First-principles data

compound & space group & case & method & result & experiment \\
\hline
c-boron monophosphide & - & - & r2SCAN & static dielectric constant κ 8.8 & static permittivity 11 \\
ordered SnS1.5Te0.5 & R-3m, no. 166 & +1% uniaxial strain along [11-20] & PBEsol & unit-cell edge length a 7.721 Å; unit cell dimension c 17.73 Å; D_calc 4.984 g/cm³; ⟨d_NN⟩ 2.638 Å; shortest S–X distance (X in the first shell) 2.574 Å; distance from sulfur to the furthest atom in its first coordination sphere 2.612 Å & - \\
ZrVH3 & Cmcm, no. 63 & - & PBEsol & V/N 8.6 Å³ per atom & - \\
YScIn2N4 & Fmmm, no. 69 & +1.5% uniaxial strain along [010] & PET-OMat-S (machine-learned potential) & strain-induced change in total energy 1.615 meV per atom; stress along the uniaxial loading direction (positive for tension) 2.599 GPa & - \\